| Formula | Symmetry | System | Method | Remark | Result | experiment |
|---|---|---|---|---|---|---|
| Bi₂Si₂O₇ | C2/m | (001) plane strained biaxially by -0.5% | HSE | - | CBM effective mass 0.71 m_e | - |
| InCuAl2O4 | P-6m2 | -2.25% uniaxial strain along [11-20] | PET-MAD-S 1.6 (machine-learned potential) | without LO-TO splitting | maximum zone-center phonon frequency (no LO-TO splitting) 783 cm-1 | - |
| Ag2AsOF5 | Imm2 | +2% biaxial strain in the (001) plane, other dimensions held | HSE | - | threshold energy for strong absorption (10 per micrometer) 6.904 eV; reflectivity at 589 nm 3.177 %; real refractive index (589 nm) 1.434; optical extinction coefficient at a wavelength of 589 nm 0.000; real refractive index (193 nm) 1.550; optical extinction coefficient at a wavelength of 193 nm 0.082 | - |
| silver gallium disulfide (AgGaS₂) | P3m1 | uniaxial strain ∥ [112̄0]: -3% | HSE | - | atomic volume 19.7 A^3/atom | unstrained AgGaS2 (I-42d): volume = 21.30 Å³/atom (diffraction) |
| WC₂ | R3̄m | fixed WB₂ cell | HSE | - | theoretical energy gap 0.00 eV | - |
| Hf₃Pt₂FeAl₃ | P6̄2m | - | GGA-PBEsol | - | frequency of the lowest Γ-point optical mode (negative values denote imaginary frequencies) 98.40 cm-1 | - |
| CuAsSeTe | R3̄m | - | r²SCAN+D3(BJ) | - | atomic volume 22.6 A^3/atom | - |
| InBPAs | R3m | - | GGA-PBEsol | - | near-Fermi-level density of states (DOS, window half-width ≈ 0.2 eV) 0.297 states/eV per atom; ⟨vF⟩ 7.339 10⁵ m/s | - |
| Na₆H₄ClF | C2/m | - | r²SCAN+D3(BJ) | - | CBM effective mass 0.52 m_e | - |
| Cr5PtPdNi3 | Amm2 | - | GGA-PBEsol | doubtful | magnetization M 0.21 μB per atom | - |
| Zr₂IrCo | P4/mmm | - | PET-OMat-S (machine-learned potential) | - | atomic volume 17.3 A^3/atom | - |
| CoNi2Ga | P4/mmm | -1% biaxial strain in the (001) plane | PBEsol+DMFT | - | largest screened d-shell local moment in the paramagnetic phase 1.066 μB; largest instantaneous d-shell magnetic moment 1.631 μB; QP mass enhancement 2.685 | - |
| C₈H₁₀ClN₃O | P1̄ | - | r²SCAN+D3(BJ) | - | atomic volume 9.9 A^3/atom | volume = 10.06 Å³/atom (150 K, diffraction) |
| Sr₆AsP₂At₃ | C2/m | C2/m ordering, 67% unlike pairs | PET-MAD-S 1.6 (machine-learned potential) | - | atomic volume 37.2 A^3/atom | - |
| SrSbS4 | P-1 | +3% biaxial strain in the (001) plane | MACE-MPA-0 (machine-learned potential) | - | atomic volume 28.0 A^3/atom | - |
| Mn₂RuPd₆ | Fmmm | - | SevenNet-0 (machine-learned potential) | - | bulk modulus B0 93 GPa | - |